Compound & Symmetry & Method & Remark & Result & expt. \\
\hline
Na & No. 194 & MS2 & - & average DOS within approximately ±0.4 eV of the Fermi level 0.456 states/eV per atom & - \\
Hf3TiB8 & P6/mmm & MS2 & - & average DOS within approximately ±0.4 eV of the Fermi level 0.109 states/eV per atom & - \\
HgBa & No. 166 & DFT-PBEsol & - & average DOS within approximately ±0.4 eV of the Fermi level 0.750 states/eV per atom; Voigt–Reuss–Hill shear modulus 16.05 GPa; Young's modulus (Voigt–Reuss–Hill average) 40.65 GPa; highest Γ-point phonon frequency of the simulation cell 80.85 cm^-1; VRH Poisson's ratio 0.267; longitudinal sound speed in the polycrystalline material 2.478 km s⁻¹ & - \\
body-centered cubic Au & - & DFT-PBE & doubtful & average DOS within approximately ±0.4 eV of the Fermi level 0.274 states/eV per atom & - \\
β-Zr & No. 229 & DFT-PBEsol & - & average DOS within approximately ±0.4 eV of the Fermi level 1.745 states/eV per atom; C11 88.34 GPa; C12 95.31 GPa; C44 31.20 GPa; highest Γ-point phonon frequency of the simulation cell 179.0 cm^-1 & - \\
B1 TiC & - & DFT (r2SCAN) & - & average DOS within approximately ±0.4 eV of the Fermi level 0.139 states/eV per atom; direction-averaged ω$_{p}$ 3.822 eV; ρ × λ (directional average) 23.38 10⁻¹⁶ Ω m² & - \\
NbHfC$_{2}$ & No. 123 & DFT-PBE & - & average DOS within approximately ±0.4 eV of the Fermi level 0.297 states/eV per atom & - \\
Nb$_{3}$Sb & No. 223 & DFT-PBE & doubtful & average DOS within approximately ±0.4 eV of the Fermi level 0.601 states/eV per atom & - \\
AlB2-type VB$_{2}$ & - & DFT-PBEsol & - & average DOS within approximately ±0.4 eV of the Fermi level 0.384 states/eV per atom; Voigt–Reuss–Hill shear modulus 259.2 GPa; Young's modulus (Voigt–Reuss–Hill average) 603.5 GPa; C11 714.2 GPa; C12 122.2 GPa; C13 132.4 GPa & Young's modulus = 510 GPa \\
rock-salt HfN & - & DFT-PBEsol & - & average DOS within approximately ±0.4 eV of the Fermi level 0.294 states/eV per atom; Voigt–Reuss–Hill shear modulus 173.6 GPa; Young's modulus (Voigt–Reuss–Hill average) 435.1 GPa; C11 667.0 GPa; C12 107.1 GPa; C44 124.8 GPa & shear modulus = 141 GPa (isotropic average), Young's modulus = 498 GPa (rock salt, orientation average from single-crystal elastic constants), C11 = 679 GPa (rock salt), C12 = 119 GPa (295 K, neutron scattering), C44 = 150 GPa (rock salt) \\
PtRh & No. 123 & DFT (LDA) & - & average DOS within approximately ±0.4 eV of the Fermi level 1.555 states/eV per atom & - \\
B2 AgCd & - & DFT-PBE & - & average DOS within approximately ±0.4 eV of the Fermi level 0.258 states/eV per atom & - \\
Ag & Fm-3m & WC & - & average DOS within approximately ±0.4 eV of the Fermi level 0.278 states/eV per atom & - \\
ordered Zr$_{0.25}$Ti$_{0.75}$N & No. 221 & DFT-PBEsol & - & average DOS within approximately ±0.4 eV of the Fermi level 0.413 states/eV per atom; Voigt–Reuss–Hill shear modulus 183.5 GPa; Young's modulus (Voigt–Reuss–Hill average) 453.5 GPa; highest Γ-point phonon frequency of the simulation cell 646.0 cm^-1; TiN–ZrN mixing energy (Fm-3m endmembers as reference) 71.83 meV/atom; VRH Poisson's ratio 0.235 & - \\
rock-salt NbC & No. 225 & DFT (r2SCAN) & - & average DOS within approximately ±0.4 eV of the Fermi level 0.351 states/eV per atom; direction-averaged ω$_{p}$ 7.670 eV; ρ × λ (directional average) 7.133 10⁻¹⁶ Ω m² & - \\
AgFe & No. 123 & DFT (r2SCAN) & - & average DOS within approximately ±0.4 eV of the Fermi level 0.654 states/eV per atom; spin polarisation near the Fermi level -61.52 %; maximum local spin moment 3.045 μB & - \\